formula & space group & system & theory & result & measured \\
\hline
trigonal GaLuAs$_{2}$ & P3m1, trigonal & - & HSE & computed smallest direct gap 0.75 eV & - \\
AlSiCN & Pca21 & carriers: holes & HSE06 with spin-orbit coupling where it matters, averaged at 300 K & direction-averaged hole mass from HSE06 0.97 m_e & - \\
rhombohedral Al$_{6}$Ba$_{4}$O$_{13}$ & R32, rhombohedral & - & HSE & computed bandgap 5.11 eV & - \\
rhombohedral ordered NiGe$_{0.5}$Si$_{1.5}$ & R3m, rhombohedral & - & r²SCAN & average volume per atom 13.6 Å³ per atom & - \\
monoclinic LiB$_{18}$N$_{18}$ & C2/m, monoclinic & - & r2SCAN+D4 & E$_{exfol}$ 30.4 meV/Å^2; exfoliation energy E$_{exf}$ (dispersion term omitted) 14.4 meV/Å^2 & - \\
orthorhombic IrGeAs & Pmn2$_{1}$, orthorhombic & - & r²SCAN & average volume per atom 17.1 Å³ per atom & - \\
tetragonal IrMnHf$_{2}$(101) & P4/mmm, tetragonal & without spin polarization & r²SCAN & electron work function 3.30 eV & - \\
tetragonal HfCa$_{2}$O$_{4}$ & P4$_{1}$22, tetragonal & - & r²SCAN & ρ 5.21 g/cm³; formation energy ΔE$_{cp}$ relative to the most competing phases 36 meV/atom; cohesion energy 6.62 eV atom⁻¹ & - \\
monoclinic GeSi$_{17}$C$_{18}$(010) & Pm, monoclinic & - & HSE06, as a correction to r2SCAN+rVV10 & HSE06 ionization potential 6.28 eV; HSE06 electron affinity 3.17 eV & - \\
triclinic Ta$_{24}$Tl$_{3}$S$_{16}$ & P-1, triclinic & - & r²SCAN & elastic shear modulus 38 GPa; E-modulus 97 GPa & - \\
Rb4NaY2TaO8 & Cmce & - & r2SCAN+rVV10 & total magnetic moment per atom 0.00 Bohr magnetons per atom & - \\
tetragonal Sn$_{4}$ZnPd$_{9}$Sc$_{5}$ & I-4, tetragonal & - & r²SCAN & average volume per atom 17.8 Å³ per atom & - \\
K2HgCdF6 & P21/c & - & r2SCAN+rVV10 & average volume per atom 16.4 Å³ per atom & - \\
orthorhombic IrNa$_{2}$N & Cmcm, orthorhombic & - & HSE & computed bandgap 0.28 eV & - \\
rhombohedral Sc$_{5}$B$_{4}$N$_{2}$H$_{2}$ & R-3m, rhombohedral & - & r²SCAN & total magnetic moment per atom 0.00 Bohr magnetons per atom & - \\
tetragonal CuGe$_{2}$BP$_{4}$ & I-4, tetragonal & - & r2SCAN+rVV10 & computed bandgap 0.26 eV & - \\
trigonal Ti$_{2}$Al$_{2}$Se$_{4}$S$_{3}$ & P-3m1, trigonal & - & vdW-DF3-opt2 & total magnetic moment per atom 0.00 Bohr magnetons per atom & - \\
MnN4 & I41/amd & - & r²SCAN & average volume per atom 14.3 Å³ per atom & - \\
cubic ordered RhIn$_{0.5}$Al$_{0.5}$(110) & Fm-3m, cubic & - & RPBE & O adsorption energy (RPBE) 0.24 eV; CO adsorption energy (RPBE) -1.54 eV; E$_{ads}$(O) − E$_{ads}$(CO) (RPBE) 1.78 eV & - \\
tetragonal Ga$_{2}$MgGeN$_{4}$ & I-42m, tetragonal & - & HSE06 with spin-orbit coupling where it matters, over all directions & CBM effective mass 0.23 m_e & - \\
monoclinic Mo$_{3}$K$_{2}$O$_{10}$ & C2/c, monoclinic & - & r2SCAN0 & average volume per atom 16.1 Å³ per atom & volume 16.02 Å³/atom (diffraction) \\
hexagonal PtPrSb & P-6m2, hexagonal & - & r²SCAN & average volume per atom 25.0 Å³ per atom & - \\
triclinic TeClF$_{5}$ & P1, triclinic & - & DD-r2SCANH with spin-orbit coupling & offset of the lowest direct gap above the band gap computed with DD-r²SCANH 0.02 eV & - \\
marcasite-type RuP$_{2}$ & - & - & r²SCAN & bulk modulus 200 GPa & - \\